Simulation summary

At the SOGGA level, Hf$_{3}$TaAs in Pm$\bar{3}$m shows a DOS near E$_{F}$ (about ±0.2 eV) of 0.682 states/eV per atom.
According to PET-OMat-S (machine-learned potential), NbZn$_{2}$Ga in P4/mmm (-2.25% uniaxial strain along [100]) has a lowest zone-center optical phonon frequency (negative if imaginary) of 138.2 1/cm.
According to r2SCAN+D3(BJ), C$_{2}$Cl$_{4}$S$_{2}$ in P2$_{1}$/c (at 3 GPa) has a volume per atom of 18.6 Å³ per atom.
According to hybrid DFT (HSE06), Ba3CdSn2O8 in Pm (remark: doubtful: it includes the strain energy of another functional's geometry) has an E$_{mix}$ (ref. Ba$_{2}$SnO$_{4}$ and Cd$_{2}$SnO$_{4}$, both Pbam) of 12.88 meV per atom.
In the lab, LaRbS2 (R-3m) shows a volume of 30.54 Å³/atom (293 K, diffraction). According to DFT (r2SCAN), rhombohedral LaRbS2 in R3m has a volume per atom of 31.1 Å³ per atom.
At the DFT (PBEsol) level, Fe4Zn3GaAl4 in Imm2 shows a crystal density of 6.646 g/cm3, a mean nearest-neighbour (NN) spacing of 2.417 Å, an a-axis lattice constant of 4.139 Å, a unit-cell edge length b of 8.274 Å, a c of 8.714 Å and an average distance from Ga to its 14 nearest neighbors of 2.712 Å.
At the DFT (PBEsol) level, pyrite-type zinc diselenide in Pa$\bar{3}$ shows a volume per atom of 20.3 Å³ per atom.
At the DFT (PBEsol) level, LaAgO$_{3}$ in Ama2 (on the lattice of LaCuO3) shows a lowest zone-center optical phonon frequency (negative if imaginary) of 102.9 1/cm.
At the r2SCAN+D3(BJ) level, AlSiS in R$\bar{3}$m shows a theoretical E$_{g}$ of 1.13 eV.
At the DFT (LDA) level, Mn3Ni in Pm-3m (remark: doubtful) shows a formation energy of -0.02 eV atom⁻¹.
According to DFT (PBEsol), Ag$_{2}$SnSb in Fm$\bar{3}$m has a crystal density of 8.779 g/cm3, a mean nearest-neighbour (NN) spacing of 3.037 Å, an a-axis lattice constant of 7.015 Å and an average Ag-site bond length (6 nearest neighbors) of 3.037 Å.
At the WC level, MgRh$_{2}$NiC in P4/mmm (-0.8% biaxial strain in the (110) plane) shows a volume per atom of 12.2 Å³ per atom.
At the r2SCAN+D3(BJ) level, In$_{3}$P$_{2}$As in P$\bar{3}$m1 shows a DOS near E$_{F}$ (about ±0.2 eV) of 0.449 states/eV per atom.
According to DFT (PBEsol), Sc2AlF9 in P-3m1 (-2.4% biaxial strain in the (0001) plane) has a ΔE vs. the undeformed cell of 6.128 meV per atom and an average of the two in-plane principal stresses (tension taken as positive) of -2.814 GPa.
According to hybrid DFT (HSE06), Hf$_{2}$N$_{2}$S in P$\bar{3}$m1 (at 6 GPa) has a theoretical E$_{g}$ of 1.82 eV.
According to HISS, Mg$_{2}$RuInGa$_{2}$ in C2/m has a theoretical E$_{g}$ of 0.00 eV.
According to DFT (PBEsol), Pb$_{3}$Sn$_{3}$SeS$_{5}$ in Cm (-0.75% biaxial strain in the (100) plane) has a lowest zone-center optical phonon frequency (negative if imaginary) of 45.40 1/cm.
According to MN15-L, CsLiCdSe2 in I-4m2 has a CBM effective mass of 0.23 m_0.
At the r2SCAN+SOC level, Sc$_{2}$Au$_{2}$CuAg in I4/mmm shows a volume per atom of 17.5 Å³ per atom.
According to PET-OMat-S+D3(BJ) (machine-learned potential), ordered GaTe$_{0.75}$Se$_{0.25}$ in Pm (+1.5% shear strain between [100] and [010]) has a ΔE vs. the undeformed cell of 0.477 meV per atom and a shear stress of 0.377 GPa.
According to DFT (PBEsol), ordered Na$_{1.75}$Li$_{0.25}$O in P$\bar{4}$3m has a formation energy of -1.26 eV atom⁻¹.
According to DFT (PBEsol), NaAgGa2Te4 in I-4 has a theoretical min. direct gap of 0.716 eV.
At the DFT (r2SCAN) level, Cs$_{2}$KMoBrF$_{5}$ in I4mm (-1.5% biaxial strain in the (001) plane) shows a volume per atom of 23.4 Å³ per atom.
At the DFT (PBEsol) level, Cd$_{6}$S$_{5}$Se in P31m shows a θ$_{D}$ from elastic constants of 210.1 K.